{"compound": "cubic Na3TeF", "space_group": "Pm-3m", "method": "HSE06 hybrid DFT", "computed widest gap near the Fermi level [eV]": 3.210, "computed gap between filled and empty levels [eV]": 3.210}
{"compound": "Ca4Al5NiO13", "space_group": "P1", "system": "far pair", "method": "DD-RSH-CAM", "computed widest gap near the Fermi level [eV]": 7.455, "computed gap between filled and empty levels [eV]": 7.455, "net spin moment of the cell [μB]": 6, "largest spin moment on one atom [μB]": 2.444}
{"compound": "trigonal Ge2As2Te5", "space_group": "P-3m1", "method": "HSEsol", "computed widest gap near the Fermi level [eV]": 0.487, "computed gap between filled and empty levels [eV]": 0.487}
{"compound": "monoclinic Mg5CuO6", "space_group": "C2/m", "system": "substitutional Ag on the Cu site (Ag_{Cu}), site fraction 1/4", "method": "HISS", "remark": "doubtful", "computed widest gap near the Fermi level [eV]": 3.018}
{"compound": "tetragonal TiSnTe4", "space_group": "I-4", "system": "substitutional Se on the Te site (Se_{Te}), site fraction 1/32", "method": "HSE06 hybrid DFT", "computed widest gap near the Fermi level [eV]": 0.599, "computed gap between filled and empty levels [eV]": 0.599}
{"compound": "orthorhombic CdIn2Se4 (cadmium indium selenide)", "space_group": "Fmm2", "expt.": "CdIn2Se4 (α, P-42m): band gap = 1.51 eV (300 K, indirect, absorption)", "method": "HSEsol", "computed widest gap near the Fermi level [eV]": 1.680, "computed gap between filled and empty levels [eV]": 1.680}
{"compound": "trigonal In2GaSe2S", "space_group": "P3m1", "method": "HSE06+D3(BJ)", "computed widest gap near the Fermi level [eV]": 1.362, "computed gap between filled and empty levels [eV]": 1.362}
{"compound": "trigonal CsPdO6I", "space_group": "P312", "method": "TASK", "computed widest gap near the Fermi level [eV]": 2.089, "computed gap between filled and empty levels [eV]": 2.089}
{"compound": "tetragonal GeSe2 (germanium diselenide)", "space_group": "I-42d", "system": "substitutional S on the Se site (S_{Se}), site fraction 1/32", "expt.": "undoped GeSe2 (P21/c): band gap = 2.74 eV (at an unstated temperature)", "method": "r2SCANh", "computed widest gap near the Fermi level [eV]": 2.680, "computed gap between filled and empty levels [eV]": 2.680}
{"compound": "half-Heusler TiIrAs", "system": "substitutional Sb on the As site (Sb_{As}), site fraction 1/16", "method": "ωB97X", "computed widest gap near the Fermi level [eV]": 5.981, "computed gap between filled and empty levels [eV]": 5.981}
{"compound": "tetragonal Bi3O4Br", "space_group": "P4/mmm", "system": "neutral missing Bi atom (v_{Bi}) (8-fold site), cell size N_atoms = 32", "method": "GGA-PBEsol", "computed widest gap near the Fermi level [eV]": 0.545, "computed gap between filled and empty levels [eV]": 0.000}
{"compound": "Cu2SnCl6", "system": "substitutional Au on the Cu site (Au_{Cu}) in a sheet, site fraction 1/8", "method": "HSE12s", "remark": "doubtful", "computed widest gap near the Fermi level [eV]": 2.965}